First-principles data

1. kesterite Cu2ZnSnS4, +0.8% biaxial strain in the (110) plane: PBEsol volume 19.6 Å³ per atom; vs measured: unstrained Cu2ZnSnS4 (I-4): volume 20.02 Å³/atom (293 K, diffraction)
2. YMn3In9 [#12]: SevenNet-0 (machine-learned potential) volume 22.4 Å³ per atom
3. HfZr3O8 [#1]: MACE-MPA-0 (machine-learned potential) volume 11.7 Å³ per atom
4. MgIn2Te4 [#97], at 4 GPa: r2SCAN volume 29.7 Å³ per atom